1. Mg<sub>3</sub>Y<sub>2</sub> (P4/mmm): r²SCAN mean density of states in a window of roughly ±0.2 eV centred on E<sub>F</sub> 0.764 states/eV per atom
2. NbW<sub>4</sub> (C2/m), (100) face, 13.0 Å slab: r²SCAN workfunction 4.37 eV
3. HfNbAg (P4/nmm): PBEsol+DMFT long-time d-shell moment in the paramagnet (maximum over sites) 0.092 μ_B, maximum instantaneous local moment of a d shell 1.740 μ_B, mass enhancement m*/m 1.062
4. L12 CrPt<sub>3</sub> (Pm-3m), Sn substitutional on Cr, 1/8 substitution: HSEsol mean density of states in a window of roughly ±0.4 eV centred on E<sub>F</sub> 0.720 states/eV per atom, spin polarisation of the electronic states near the Fermi level 31.89 %, maximum atom-resolved spin moment 3.461 μ_B
5. Mg3Zn3S4Se2 (Cm), P substituting for Se (next to 2 Mg and 2 Zn), 1 in 6: GW (G0W0 from r²SCAN) computed largest energy gap near the Fermi level 1.730 eV, computed E<sub>gap</sub> (HOMO-LUMO) 1.524 eV
6. gallium(III) arsenide (P4<sub>2</sub>/mnm): TPSSh computed band-gap energy 1.27 eV; vs expt.: GaAs (zincblende, F-43m): band gap = 1.42 eV (300 K, spectroscopic ellipsometry)
7. InGa<sub>2</sub>Al<sub>3</sub>Sb<sub>6</sub> (Cm): r²SCAN unit-cell parameter a 14.57 Å, cell parameter along the b axis 4.400 Å, lattice parameter c 12.46 Å
8. Zr5Fe2Pd (I4/mcm), Ni substituting for Fe, 1 in 8: r²SCAN substitution energy E<sub>sub</sub> -1.07 eV
9. CrAl (Pnma), (010) face, 4.1 Å slab: MGGAC (remark: doubtful) workfunction 4.64 eV
10. La<sub>2</sub>Ni<sub>3</sub>AuAs<sub>4</sub> (P-4m2): r²SCAN unit-cell parameter a 4.335 Å, lattice parameter c 9.629 Å
11. RhCu<sub>2</sub> (P-3m1), Ag substitutional on Rh, 1/9 substitution: PET-OMat-S (machine-learned potential) substitution energy E<sub>sub</sub> 0.51 eV
12. Ti4InSnC2 (P-6m2), Zn substituting for In, 1 in 4: GGA-PBEsol mean density of states in a window of roughly ±0.4 eV centred on E<sub>F</sub> 0.411 states/eV per atom
13. SrCaMgP2 (Cmc21): PET-OMAD-S (machine-learned potential) G<sub>VRH</sub> 30.58 GPa, modulus of elasticity (Hill average) 74.74 GPa, polycrystalline Poisson's ratio ν (Hill average) 0.222, polycrystalline longitudinal sound velocity 5.399 km s⁻¹, transverse acoustic velocity v<sub>T</sub> in polycrystalline form 3.227 km s⁻¹, Debye temperature derived from elastic moduli 367.6 K
14. NbWMo, (110) film, approximately 8 Å in thickness, {10-10}-oriented in the parent hexagonal frame, cobalt in place of the outermost tungsten: optB88-vdW computed band-gap energy 0.00 eV
15. PdCuTe<sub>4</sub> (P2/m): HSE mean density of states in a window of roughly ±0.4 eV centred on E<sub>F</sub> 0.443 states/eV per atom
16. paramontroseite VO2 (Pnma): r²SCAN unit-cell parameter a 9.288 Å, cell parameter along the b axis 2.835 Å, lattice parameter c 4.808 Å; vs expt.: a = 9.39, b = 2.93, c = 4.89 Å (diffraction, on the paper's own axes)
17. YZr<sub>4</sub>O<sub>9</sub> (P1), S substitutional on O (site 4 of 9), 5.56% S substitution: AM05 (remark: doubtful: the average over energy may be far from the value at the Fermi level itself, and can even change the other way) mean density of states in a window of roughly ±0.4 eV centred on E<sub>F</sub> 0.239 states/eV per atom
18. Sr2InSn (P21/m): MACE-MPA-0 (machine-learned potential) volume per atom 35.8 Å^3/atom
19. Hf<sub>2</sub>NbWC<sub>4</sub> (P-1), Mn substitutional on Nb, 1/4 substitution: r²SCAN spin polarisation of the electronic states near the Fermi level 0.04 %
20. La<sub>2</sub>RuFeSi<sub>4</sub> (Amm2): r²SCAN mean density of states in a window of roughly ±0.4 eV centred on E<sub>F</sub> 0.522 states/eV per atom
21. Pt<sub>3</sub>Sn<sub>2</sub>SeS<sub>9</sub> (Cm), sheet, 1L: r²SCAN+D3(BJ) ΔE<sub>f</sub> -0.45 eV per atom
22. Nb8Ru (I4/mmm), (101) surface, 12.3 Å film: GGA-PBEsol workfunction 3.73 eV
23. Zr2B (R3m), (11-20) surface, 6.3 Å film: r²SCAN average nearest-neighbour interatomic distance 2.385 Å, vertical distance between the film's topmost and bottommost nuclei 4.958 Å, shortest nearest-neighbor distance 1.792 Å
24. ZrSnS<sub>3</sub>Se (C2/m), neutral S-on-Sn antisite defect (next to 6 S), 24-atom simulation cell, with respect to the elemental phases: GGA-PBEsol formation energy 2.38 eV